DFT results

Re$_{4}$S$_{2}$Se$_{3}$Te$_{3}$ (space group P3m1, No. 156); optB88-vdW; DOS within ~0.4 eV of E$_{F}$: 0.829 states/eV per atom
Al$_{2}$SeS (space group P$\bar{3}$m1, No. 164); PBE0@PBE; calculated lowest direct band-gap energy E$_{dir}$: 3.790 eV
PdTe2, sheet, +1% biaxial strain in its plane; r2SCAN; mean nearest-neighbour distance: 2.617 Å; thickness between the outermost atoms: 1.637 Å; distance from tellurium to the closest atom in its first coordination shell: 2.617 Å; maximum first-shell bond length around tellurium: 2.789 Å
SrCa$_{6}$Pb (space group P4/mmm, No. 123); LDA; enthalpy of formation: -0.20 eV/atom
Mg$_{3}$GeO$_{4}$ (space group Cm, No. 8), under an applied pressure of 9 GPa; LDA; V/N: 9.8 Å3/atom
hafnium ditelluride, freestanding sheet; PBEsol; mean nearest-neighbour distance: 2.861 Å; thickness between the outermost atoms: 3.565 Å; lattice parameter along the a axis: 3.876 Å; average nearest-neighbor distance at the 3-coordinate Te site: 2.861 Å
BiRuO$_{3}$ (space group R3c, No. 161); PBEsol; density: 10.08 g/cm³; mean nearest-neighbour distance: 2.098 Å; lattice parameter along the a axis: 5.735 Å; cell length c: 12.42 Å; average nearest-neighbor distance at the 6-coordinate Ru site: 2.042 Å
HfAgGa2 (space group P4/mmm), -3% biaxial strain in the (001) plane; SevenNet-0 (machine-learned potential); energy difference ΔE with respect to the unstrained lattice: 10.66 meV atom⁻¹; mean biaxial stress (tension positive): -3.367 GPa
Mg2LaTaO6 (space group R-3), +1% biaxial strain in the (0001) plane; PBEsol; lattice parameter along the a axis: 5.622 Å; cell length c: 14.18 Å; density: 5.961 g/cm³; mean nearest-neighbour distance: 2.052 Å; distance from lanthanum to the closest atom in its first coordination shell: 2.409 Å; maximum first-shell bond length around lanthanum: 2.409 Å
CdCl2-type nickel iodide; rev-vdW-DF2 (remark: not the ground state); frequency of the lowest Γ-point optical mode (negative values denote imaginary frequencies): 72.63 1/cm
Ti$_{3}$NbC$_{4}$ (space group P$\bar{4}$3m, No. 215); revPBE; DOS within ~0.2 eV of E$_{F}$: 0.402 states/eV per atom
NiCoIn (space group P6$_{3}$/mmc, No. 194), under an applied pressure of 4 GPa; PBE (remark: doubtful); maximum site-projected spin moment: 0.710 Bohr magnetons
cubic CsO$_{4}$Cl (space group F$\bar{4}$3m, No. 216); GW (G0W0@PBEsol); calculated lowest direct band-gap energy E$_{dir}$: 8.632 eV
alpha-pentatantalum trisilicide (space group I4/mcm, No. 140), -0.5% (001) biaxial strain; LDA; V/N: 15.3 Å3/atom [experiment: unstrained Ta5Si3 (I4/mcm): volume = 15.76 Å³/atom (diffraction)]
In3AlN4 (space group Pm), +3% biaxial strain in the (001) plane, other dimensions held; PBEsol+D3(BJ) (remark: doubtful: the gap is so narrow that the bands may be inverted); orientationally averaged effective hole mass (harmonic average): 0.127 m₀
HfZrO4 (space group Pc), +2% biaxial strain in the (010) plane; PET-OMat-S (machine-learned potential); V/N: 11.7 Å3/atom
rock-salt ZrC (space group Fm-3m); PBE; bulk modulus: 223 GPa [experiment: bulk modulus = 206 GPa (298 K)]
CuAu-ordered InGaSb$_{2}$ (space group P$\bar{4}$m2, No. 115); PET-OMat-S (machine-learned potential) (remark: without LO-TO splitting); highest phonon wavenumber at q = 0 (without LO–TO splitting): 191 1/cm
lead zirconate (space group P4mm, No. 99); PBEsol; orientationally averaged effective hole mass (harmonic average): 0.561 m₀
chromium(II) fluoride (space group P2$_{1}$/c, No. 14), +1.2% (100) biaxial strain; r2SCAN+rVV10; maximum site-projected spin moment: 3.097 Bohr magnetons; energy difference ΔE with respect to the unstrained lattice: 0.990 meV atom⁻¹; mean biaxial stress (tension positive): 1.039 GPa [experiment: unstrained CrF2 (distorted rutile, P21/c): ordered moment = 4 μB (for Cr)]
Ta$_{6}$GeSi (space group Pm$\bar{3}$, No. 200), -1% (001) biaxial strain; PBEsol; DOS within ~0.2 eV of E$_{F}$: 1.022 states/eV per atom; energy difference ΔE with respect to the unstrained lattice: 4.309 meV atom⁻¹; mean biaxial stress (tension positive): -4.255 GPa
tetragonal strontium zirconate (space group I4/mcm, No. 140), -2.4% (001) biaxial strain; PBEsol; energy difference ΔE with respect to the unstrained lattice: 15.51 meV atom⁻¹; mean biaxial stress (tension positive): -7.516 GPa
silica (space group P6$_{3}$22, No. 182), biaxially strained by +2.4% in the (0001) plane, cell otherwise fixed; PBE (remark: doubtful); orientationally averaged effective hole mass (harmonic average): 1.727 m₀
SiGe (space group P2$_{1}$/m, No. 11); PBE; frequency of the lowest Γ-point optical mode (negative values denote imaginary frequencies): 79.96 1/cm